First-principles data

With HSE06 hybrid DFT, we obtain for F incorporated on the O sublattice in tetragonal Cs$_4$O$_4$Pt (space group I4/m) (1 in 16) a density of states within about 0.4 eV of the Fermi level of 0.271 states/eV per atom.

Calculations on Li incorporated on the Zn sublattice in tetragonal PdPt$_2$Zn$_4$ (space group I4/mmm) (1 in 16) with DFT (PBEsol) yield a density of states within about 0.4 eV of the Fermi level of 0.283 states/eV per atom.

Calculations on the cubic IrScYZn (110) surface (space group F-43m) (7.1 Å film) with optB88-vdW (remark: doubtful: it includes the strain energy of another functional's geometry) yield a surface energy of 1.47 J/m².

With DFT (PBEsol), we obtain for Ca2AuO2Cl (space group R-3m) a shear modulus (Hill average) of 22.72 GPa, a Young's modulus (Hill average) of 61.08 GPa, an elastic constant C11 of 101.2 GPa, an elastic constant C12 of 53.89 GPa, an elastic constant C13 of 40.51 GPa and an elastic constant C33 of 114.9 GPa.

With mBEEF, we obtain for trigonal CuGaTe$_2$ (space group P3m1) a theoretical band gap of 0.00 eV. Measurements on CuGaTe2 (chalcopyrite, I-42d) find a band gap of 1.23 eV.

With optB88-vdW, we obtain for tetragonal BaGa$_3$Pt (space group I4mm) a density of states within about 0.4 eV of the Fermi level of 0.494 states/eV per atom.

With r2SCAN meta-GGA, we obtain for Sb incorporated on the As sublattice in tetragonal As$_2$Cd (space group I4$_1$22) (1 in 16) a substitution energy of 0.22 eV.

With HSE06 hybrid DFT, we obtain for tetragonal AgCl$_2$Cs a volume of 32.6 Å³ per atom. As measured, AgCl2Cs (Cmcm) has a volume of 29.84 Å³/atom (diffraction).